{"compound": "cadmium metaniobate (CdNb2O6)", "space_group": "C2/m", "method": "r2SCAN+rVV10", "magnetic moment per atom [μ_B/atom]": 0.00}
{"compound": "BiAc4O4Br", "space_group": "C2/m", "method": "HSE", "theoretical lowest direct bandgap [eV]": 0.59}
{"compound": "Ta2VO6(AsO4)", "space_group": "Cm", "method": "r²SCAN", "density [g cm⁻³]": 4.78, "cohesive energy per atom [eV per atom]": 6.23}
{"compound": "strontium palladium tin fluoride SrPdSnF", "space_group": "P4/nmm", "method": "r²SCAN", "formation enthalpy [eV per atom]": -1.96}
{"compound": "Na2GeN2", "space_group": "C2/c", "method": "r2SCAN+rVV10", "shear modulus [GPa]": 38, "Young's modulus of elasticity [GPa]": 98}
{"compound": "ruthenium diselenide (RuSe2)", "space_group": "I-42d", "experimental value": "RuSe2 (Pa-3): formation enthalpy = -160 kJ/mol (at 298 K, from decomposition pressures)", "method": "r²SCAN", "formation enthalpy [eV per atom]": -0.04}
{"compound": "Ca3YCo2Ni6", "space_group": "R3m", "method": "the learned potential PET-OMATPES, at its own relaxed structure and not DFT's", "V0 (MLIP-relaxed structure) [Å^3/atom]": 15.34, "MLFF-predicted E_form after MLFF relaxation [eV per atom]": -0.114, "machine-learned force field energy above the hull of competing phases at MLFF-optimised geometries [meV per atom]": 66}
{"compound": "barium strontium iron nitride BaSr2Fe2N4", "space_group": "Immm", "method": "r²SCAN", "theoretical band gap [eV]": 0.41}
{"compound": "lithium palladium antimonide Li2PdSb", "space_group": "F-43m", "method": "r²SCAN", "magnetic moment per atom [μ_B/atom]": 0.00}
{"compound": "lithium borohydride (LiBH4)", "space_group": "F-43m", "method": "r2SCAN+D4", "mean atomic volume [Å^3/atom]": 7.7}
{"compound": "rubidium hexafluorogermanate (Rb2GeF6)", "space_group": "P6_3mc", "method": "DD-r2SCANH with spin-orbit coupling", "theoretical band gap [eV]": 12.85}
{"compound": "cesium strontium cadmium selenide Cs4SrCdSe4", "space_group": "I222", "method": "HSE", "theoretical lowest direct bandgap [eV]": 3.11}
{"compound": "SrSiOS2", "space_group": "P21/c", "method": "HSE", "theoretical lowest direct bandgap [eV]": 5.16}
{"compound": "β-antimony tetroxide", "space_group": "C2/c", "method": "DD-r2SCANH with spin-orbit coupling", "energy by which the lowest direct gap exceeds the band gap with the DD-r2SCANH functional [eV]": 0.08}
{"compound": "Tl2CaC2O6", "space_group": "R-3m", "method": "optB86b-vdW", "formation enthalpy [eV per atom]": -1.76}
{"compound": "rubidium ferrite (RbFeO2)", "space_group": "I-4", "method": "r2SCAN+U", "density [g cm⁻³]": 4.37}
{"compound": "NaLi3MgC3O9", "space_group": "Pm", "method": "HSE", "mean atomic volume [Å^3/atom]": 10.9}
{"compound": "lithium calcium borate (LiCaBO3)", "space_group": "P-62m", "method": "r²SCAN", "magnetic moment per atom [μ_B/atom]": 0.00}
{"compound": "calcium beryllium tungsten nitride Ca2BeWN4", "space_group": "C2", "method": "r2SCAN+rVV10", "density [g cm⁻³]": 5.28, "E_compound − E_competing phases [meV per atom]": 5, "cohesive energy per atom [eV per atom]": 5.61}
{"compound": "uranium neptunium selenide UNpSe5", "space_group": "P4_2mc", "method": "GGA-PBE", "maximum local magnetic moment [μB]": 3.50, "μ0M [T]": 0.40, "modulus of the electron spin polarization P(EF) [%]": 92, "energy advantage of parallel spin alignment over the best alternative arrangement [meV per magnetic atom]": 11}
{"compound": "lithium erbium selenide LiErSe2", "space_group": "R-3m", "method": "HSE", "remark": "4f levels left out", "theoretical band gap [eV]": 2.34}
{"compound": "copper zinc gallium oxide CuZn2GaO4", "space_group": "P-3m1", "method": "r²SCAN", "magnetic moment per atom [μ_B/atom]": 0.00}
{"compound": "iron aluminate (FeAl2O4)", "space_group": "I4_1/amd", "experimental value": "FeAl2O4 (spinel (hercynite), Fd-3m): density = 4.2 g/cm³", "method": "r²SCAN", "density [g cm⁻³]": 4.29, "E_compound − E_competing phases [meV per atom]": 52, "cohesive energy per atom [eV per atom]": 6.04}
{"compound": "K7Mn2O6I3", "space_group": "Cm", "method": "r²SCAN", "maximum local magnetic moment [μB]": 2.41, "μ0M [T]": 0.00, "energy advantage of parallel spin alignment over the best alternative arrangement [meV per magnetic atom]": -155}
{"compound": "rubidium strontium cobalt oxide Rb3SrCo4O8", "space_group": "P-4", "method": "r2SCAN+U", "magnetic moment per atom [μ_B/atom]": 0.06}
{"compound": "intermetallic MnNi2Be2", "space_group": "I4mm", "method": "r²SCAN", "mean atomic volume [Å^3/atom]": 9.8}
{"compound": "cesium chromium fluoride CsCrF3", "space_group": "I4/mcm", "method": "r²SCAN", "density [g cm⁻³]": 4.76, "E_compound − E_competing phases [meV per atom]": 65, "cohesive energy per atom [eV per atom]": 4.24}
{"compound": "potassium manganese palladium fluoride K2MnPdF6", "space_group": "P4/m", "method": "r2SCAN+U", "maximum local magnetic moment [μB]": 4.12, "μ0M [T]": 0.00, "energy advantage of parallel spin alignment over the best alternative arrangement [meV per magnetic atom]": -194}
{"compound": "Li3ScCl6", "space_group": "C2/m", "method": "r²SCAN", "mean atomic volume [Å^3/atom]": 20.8}
{"compound": "BaNdCr2O6", "space_group": "P4/mmm", "method": "GGA-PBE", "bulk modulus K [GPa]": 177}
{"compound": "manganese aluminum telluride Mn5AlTe8", "space_group": "P3m1", "method": "r2SCAN+rVV10", "formation enthalpy [eV per atom]": -0.48}
{"compound": "lithium zinc germanate (Li2ZnGeO4)", "space_group": "Pmn2_1", "method": "the RPA on formation and cohesion (on PBEsol's orbitals)", "cohesive energy E_coh from ACFDT-RPA [eV per atom]": 4.23, "RPA energy of formation ΔEf [eV per atom]": -2.07}